Simulation summary

When Na₄CuCl₅ in R3m is calculated with r²SCAN, the volume is 26.6 Å³ per atom.

We ran r2SCAN+SOC on Hf₂Ge in I4/mcm (-1.6% biaxial strain in the (110) plane) and found that its volume is 18.7 Å³ per atom.

When CoIr₃ in I4/mmm is calculated with LDA (remark: doubtful), the volume is 12.9 Å³ per atom.

When RuCo6Ag3 in P3m1 (+1.2% uniaxial strain along [1-100]) is calculated with MACE-MPA-0 (machine-learned potential), the volume is 13.6 Å³ per atom.

We ran r²SCAN on Zr₅Ge₃ in P6₃/mcm (at 12 GPa) and found that its volume is 18.3 Å³ per atom.

When SiNi₃Ge₂ in P3m1 is calculated with PBEsol, the volume is 13.2 Å³ per atom.

We ran HSE06 on ordered Sc₀.₂₅Ga₀.₂₅Al₀.₅N in P1 and found that its volume is 11.6 Å³ per atom.

When Y₄AlSiNO₈ in P2₁/c is calculated with MACE-MPA-0 (machine-learned potential), the volume is 13.8 Å³ per atom. Experimentally, it has a volume of 13.43 Å³/atom (300 K, diffraction).

When Nb11Ta in Cmmm is calculated with HSE12s, the volume is 17.8 Å³ per atom.

We ran vdW-DF2 on BaBiO3 in Pm-3m (at 2 GPa) and found that its volume is 17.8 Å³ per atom. Measurements on BaBiO3 (C2/m) at ambient pressure find a volume of 16.51 Å³/atom (diffraction).

When KPdAu₃C₆N₆ in P312 is calculated with PBEsol, the volume is 17.8 Å³ per atom.

When BaCu₄As₂ in R3̄m is calculated with PET-OMat-S (machine-learned potential), the volume is 18.2 Å³ per atom. Experimentally, it has a volume of 18.09 Å³/atom (diffraction).

When Mn₅Ga₂Al in I4/mmm is calculated with r²SCAN (remark: not the ground state; doubtful: it relaxed to a cell whose proportions differ from the given one's by over 8%), the volume is 13.9 Å³ per atom.

When ordered SnS₀.₂₅Se₀.₇₅ in C2/m (-0.8% uniaxial strain along [001]) is calculated with LDA, the volume is 25.5 Å³ per atom.

When FeSi in P2₁/c is calculated with PBEsol, the volume is 10.7 Å³ per atom.

When Al5As2Sb3 in R3m is calculated with PBEsol, the volume is 26.7 Å³ per atom.

When fcc Fe (-1.5% uniaxial strain along [110]) is calculated with r²SCAN, the volume is 12.2 Å³ per atom. In experiments on unstrained Fe (Fm-3m), the volume is 11.89 Å³/atom (diffraction).

We ran PET-OMat-S (machine-learned potential) on Li2CdSTe in P3m1 and found that its volume is 22.8 Å³ per atom.

We ran PBEsol on Pt6AlIn in I4/mmm and found that its volume is 15.3 Å³ per atom.

When Hf₄ZnGaN₂ in P6̄m2 (+3% uniaxial strain along [11-20]) is calculated with PET-OMAD-S (machine-learned potential), the volume is 15.3 Å³ per atom.

We ran LDA on AgBiTe in C2/c (remark: doubtful: it relaxed to a cell whose proportions differ from the given one's by over 8%) and found that its volume is 26.7 Å³ per atom.

We ran MACE-MPA-0 (machine-learned potential) on Ca4RuO6 in R-3c and found that its volume is 13.1 Å³ per atom.

When HfZr₂S₃Te₃ in Cm is calculated with rev-vdW-DF2, the volume is 26.4 Å³ per atom.

We ran PBEsol on ZrNb₂Ti₃Ge₂Si in Amm2 (+1.2% biaxial strain in the (010) plane) and found that its volume is 16.6 Å³ per atom.

We ran PBEsol on PuGe in Pnma and found that its volume is 22.1 Å³ per atom.

When IrCuN₄ in Cmmm is calculated with vdW-DF, the volume is 11.0 Å³ per atom.

When Fe6C3N2 in R-3m (at 4 GPa) is calculated with r2SCAN+rVV10, the volume is 8.8 Å³ per atom.

We ran HSE06+D3 on LiH₃O₂ in C2/m (+0.75% biaxial strain in the (001) plane) and found that its volume is 7.3 Å³ per atom. In the lab, unstrained LiH3O2 (C2/m) shows a volume of 7.59 Å³/atom (diffraction).

When ordered Cd₀.₄Hg₀.₆Se₀.₄Te₀.₂S₀.₄ in Pm (at 3 GPa) is calculated with PET-OMAD-S+D3(BJ) (machine-learned potential), the volume is 25.2 Å³ per atom.

When cubic BaZrO₃ is calculated with TM, the volume is 14.9 Å³ per atom. Measurements on it find a volume of 14.73 Å³/atom (diffraction).

When Pb2SnSiSb4 in I-4 (at 1.5 GPa) is calculated with PET-MAD-S 1.6 (machine-learned potential), the volume is 27.3 Å³ per atom.

We ran MACE-MPA-0 (machine-learned potential) on alpha-Sc and found that its volume is 24.3 Å³ per atom. Experimentally, it has a volume of 25.00 Å³/atom (diffraction).